| Formula | Symmetry | Case | Method | Remark | Result | observed |
|---|---|---|---|---|---|---|
| ZrBaN2 | P4/nmm, no. 129 | ε_[001] = +3%, uniaxial | PET-OMAD-S (machine-learned potential) | - | energy difference ΔE with respect to the unstrained lattice 3.551 meV/atom; applied uniaxial stress (σ > 0 for tension) 2.143 GPa | - |
| TaYN2O | Pmc2_1, no. 26 | pressurized to 20 GPa | HSE06 | - | CBM effective mass 0.36 m_e | - |
| Cd2Zn4NiMn | P4/mmm, no. 123 | - | r2SCAN | - | R(589 nm) 62.08 %; refractive index at 589 nm 3.152; optical extinction coefficient at a wavelength of 589 nm 4.001; refractive index at 193 nm 0.769; optical extinction coefficient at a wavelength of 193 nm 2.099 | - |
| LaLiO2 | P4/nmm, no. 129 | with the lattice vectors of LiYO2 | PBEsol | - | mean nearest-neighbour (NN) spacing 2.049 Å; mean radius of the first coordination shell around the lanthanum site 2.081 Å | - |
| SnSi4Ge5 | Imm2 | - | r2SCAN | - | lattice parameter a 4.005 Å; lattice parameter b 4.005 Å; lattice parameter c 28.32 Å; mass density 4.344 g/cc; mean nearest-neighbour (NN) spacing 2.431 Å; distance from tin to the closest atom in its first coordination shell 2.551 Å | - |
| Ti2BaO5 | Pnma, no. 62 | +0.75% (100) biaxial strain | rigid-ion Morse (force field) | - | mean atomic volume 14 A^3/atom | unstrained Ti2BaO5 (C2): volume = 12.70 Å³/atom (293 K, diffraction) |
| Zn2Ca2Sr3Ba5 | I4mm, no. 107 | ordered, space group I4mm, 53% unlike pairs | MS-B86bl | - | density of states within about 0.4 eV of the Fermi energy 1.265 states/eV per atom | - |
| Al6ScBAs8 | P3m1, no. 156 | - | PBEsol | without LO-TO splitting | ω_max(Γ) 606 cm⁻¹ | - |